CaAgTlIn in No. 62; r²SCAN; compression modulus 50 GPa
YSiTe₃ in No. 2; HSE; computed smallest direct gap 2.37 eV; computed Eg (with SOC) 1.69 eV
Li₂MgSiTe₂Se₂ in No. 1; HSE; computed smallest direct gap 2.99 eV; computed Eg (with SOC) 2.90 eV
zinc metaphosphate in No. 15; HSE; atomic volume 12.1 Å^3/atom; vs measured: ZnP2O6 (Cc): volume = 13.17 Å³/atom (293 K, diffraction)
BaZnSi in No. 194; r²SCAN; atomic volume 26.9 Å^3/atom; vs measured: volume = 26.90 Å³/atom (diffraction)
(100)-oriented Cu₅PdSe₄ surface in No. 81; r²SCAN; surface energy 0.45 J m-2
alpha-Ga2O3 in R-3c, (10-17) surface; r²SCAN; surface energy 1.49 J m-2
Cu₃ScO₆ in No. 206; r2SCAN+U; rigidity modulus 28 GPa; Young modulus 70 GPa
Lu₂Bi₂Hf₃O₁₂ in No. 2; r²SCAN; ρ_calc 9.72 g/cm³; energy above the convex hull of competing phases 46 meV per atom; energy of cohesion 6.61 eV/atom
(011)-oriented HgAlSiAs₃ surface in No. 21; r2SCAN+rVV10; surface energy 0.68 J m-2
Rb₂Sc₂HfO₆ in No. 193; HSE; computed smallest direct gap 5.68 eV
Zr₁₄Nb₃C₁₆O₂ in No. 164; r²SCAN; atomic volume 12.6 Å^3/atom
Lu15In4TiN20 in R3m; r²SCAN; total magnetic moment per atom 0.00 Bohr magnetons per atom
Bi₁₂RhTa₂ReO₂₈ in No. 1; HSE; formation energy -1.45 eV/atom
Sr₃As₂O₄F₄ in No. 14; HSE; atomic volume 17.2 Å^3/atom
Cs₂Sc₅Th₃As₄Te₆ in No. 166, compare: mixture; RPBE against the same mixture relaxed again; energy above the competing-phase mixture (RPBE) 46 meV per atom